Calculated properties

1. Al6As5Sb in R3, neutral Sb interstitial, 48-atom cell: DFT-r2SCAN computed widest band gap in the vicinity of the Fermi level 0.771 eV, computed electronic gap between occupied and empty levels 0.351 eV
2. dolerophanite (Cu<sub>2</sub>SO<sub>5</sub>), point defect N<sub>O</sub> (site 3 of 4), on 1 of 20 sublattice sites: DFT-HSE06 computed widest band gap in the vicinity of the Fermi level 2.449 eV, computed electronic gap between occupied and empty levels 2.449 eV, total spin moment per cell 9 μ_B, max. atomic spin moment m<sub>s</sub> 0.787 μ_B
3. KIO3 in R3c, Ca substituting for K, 1 in 8: DFT-HSE06 computed widest band gap in the vicinity of the Fermi level 3.319 eV, computed electronic gap between occupied and empty levels 0.000 eV; vs experiment: undoped KIO3 (P1): optical gap 4.02 eV (single crystal, 298 K, optical absorption edge)
4. HfCaLi<sub>2</sub>F<sub>8</sub> in No. 82, point defect Pb<sub>Li</sub> (site 2 of 2), on 1 of 4 sublattice sites: CAM-B3LYP computed widest band gap in the vicinity of the Fermi level 5.487 eV, computed electronic gap between occupied and empty levels 4.304 eV, total spin moment per cell 1 μ_B, max. atomic spin moment m<sub>s</sub> 0.352 μ_B
5. MgCd6HgTe8 in P1, neutral Cd vacancy (site 1 of 6), 32-atom cell: DFT-PBEsol computed widest band gap in the vicinity of the Fermi level 0.633 eV, computed electronic gap between occupied and empty levels 0.000 eV
6. Mg2CdZnO4 in P-4m2: DFT-r2SCAN computed widest band gap in the vicinity of the Fermi level 1.840 eV, computed electronic gap between occupied and empty levels 1.840 eV
7. CuAuF5 in C2/c: DFT-HSE06 computed widest band gap in the vicinity of the Fermi level 3.890 eV, computed electronic gap between occupied and empty levels 3.890 eV, max. atomic spin moment m<sub>s</sub> 0.834 μ_B
8. CdZn2S2Se in Cm, neutral Cd vacancy (next to 3 S and 1 Se), 36-atom cell: DFT-HSE06 (remark: doubtful: the moment doesn't fit the electron count, so bands are partly filled on this k-mesh) computed widest band gap in the vicinity of the Fermi level 1.917 eV, computed electronic gap between occupied and empty levels 0.000 eV, total spin moment per cell 0.504 μ_B, max. atomic spin moment m<sub>s</sub> 0.117 μ_B
9. ferroelectric LiTaO3 in R3c, Re substituting for Li, 1 in 8: DFT-HSE06 (remark: doubtful) computed widest band gap in the vicinity of the Fermi level 2.449 eV; vs experiment: undoped LiTaO3 (R3c): band gap 4.71 eV (UV absorption edge)
10. LiSrP in P4/nmm: HSE12 computed widest band gap in the vicinity of the Fermi level 1.776 eV, computed electronic gap between occupied and empty levels 1.776 eV
11. orthorhombic CuGeO<sub>3</sub> in No. 51, point defect Te<sub>Cu</sub>, on 1 of 8 sublattice sites: HSE06+D3(BJ) (remark: not the ground state; doubtful) computed widest band gap in the vicinity of the Fermi level 2.000 eV; vs experiment: undoped CuGeO3 (orthorhombic chain germanate, Pmma): band gap 3.5 eV (optical absorption)
12. PtK<sub>3</sub>H<sub>5</sub> in No. 127, point defect Fe<sub>Pt</sub>, on 1 of 4 sublattice sites: DFT-PBEsol (remark: doubtful: the cell isn't fully relaxed) computed widest band gap in the vicinity of the Fermi level 0.984 eV, computed electronic gap between occupied and empty levels 0.561 eV
13. FeCr2O4 in Cmcm: DFT-HSE06 (remark: doubtful) computed widest band gap in the vicinity of the Fermi level 2.628 eV; vs experiment: FeCr2O4 (Fddd): band gap 2.5 eV (single crystal, 10 K, optical conductivity onset from reflectivity)
14. gahnite (Al<sub>2</sub>ZnO<sub>4</sub>): DFT-HSE06 computed widest band gap in the vicinity of the Fermi level 5.983 eV, computed electronic gap between occupied and empty levels 5.983 eV
15. Nb<sub>2</sub>SrO<sub>6</sub> in No. 12: rSCAN computed widest band gap in the vicinity of the Fermi level 4.030 eV, computed electronic gap between occupied and empty levels 4.030 eV; vs experiment: Nb2SrO6 (P21/c): band gap 4.18 eV (powder, UV-vis diffuse reflectance absorption edge)
16. AlMnF<sub>5</sub> in No. 63, point defect Li<sub>Mn</sub>, on 1 of 6 sublattice sites: r2SCANh computed widest band gap in the vicinity of the Fermi level 4.509 eV, computed electronic gap between occupied and empty levels 0.020 eV, total spin moment per cell 24 μ_B, max. atomic spin moment m<sub>s</sub> 4.288 μ_B
17. SnRb<sub>2</sub>As<sub>2</sub> in No. 72, point defect Te<sub>As</sub>, on 1 of 12 sublattice sites: DFT-PBEsol (remark: doubtful: the moment doesn't fit the electron count, so bands are partly filled on this k-mesh) computed widest band gap in the vicinity of the Fermi level 0.663 eV, computed electronic gap between occupied and empty levels 0.000 eV
18. Ge<sub>9</sub>Si<sub>7</sub> in No. 156: optPBE-vdW computed widest band gap in the vicinity of the Fermi level 0.384 eV, computed electronic gap between occupied and empty levels 0.384 eV
19. In<sub>7</sub>P<sub>5</sub>As<sub>2</sub> in No. 1: DFT-HSE06 computed widest band gap in the vicinity of the Fermi level 1.052 eV, computed electronic gap between occupied and empty levels 1.052 eV
20. eldfellite (FeNaS<sub>2</sub>O<sub>8</sub>), point defect V<sub>S</sub><sup>×</sup>, 36-site supercell: DFT-r2SCAN (remark: not the ground state; doubtful) computed widest band gap in the vicinity of the Fermi level 0.971 eV, computed electronic gap between occupied and empty levels 0.971 eV
21. AlBAs<sub>2</sub> in No. 1, point defect S<sub>As</sub> (site 6 of 6), on 1 of 24 sublattice sites: PBEsol+D3(BJ) computed widest band gap in the vicinity of the Fermi level 0.398 eV, computed electronic gap between occupied and empty levels 0.000 eV
22. GaNaBr<sub>4</sub> in No. 62, point defect V<sub>Na</sub><sup>×</sup>, 24-site supercell: DFT (LDA) (remark: doubtful: the moment doesn't fit the electron count, so bands are partly filled on this k-mesh) computed widest band gap in the vicinity of the Fermi level 3.279 eV, computed electronic gap between occupied and empty levels 0.000 eV
23. HgMgS<sub>2</sub> in No. 166, point defect Mg<sub>Hg</sub><sup>×</sup>, 28-site supercell: MS1 computed widest band gap in the vicinity of the Fermi level 2.022 eV, computed electronic gap between occupied and empty levels 2.022 eV
24. Al<sub>4</sub>SrO<sub>7</sub> in No. 15, point defect Na<sub>Al</sub> (site 1 of 2), on 1 of 8 sublattice sites: DFT-HSE06 computed widest band gap in the vicinity of the Fermi level 3.204 eV, computed electronic gap between occupied and empty levels 2.338 eV, total spin moment per cell 2 μ_B, max. atomic spin moment m<sub>s</sub> 0.730 μ_B; vs experiment: Al4SrO7 (C2/c): optical gap 5.11 eV (powder, doped with 15% Dy3+, combustion synthesis, UV absorption)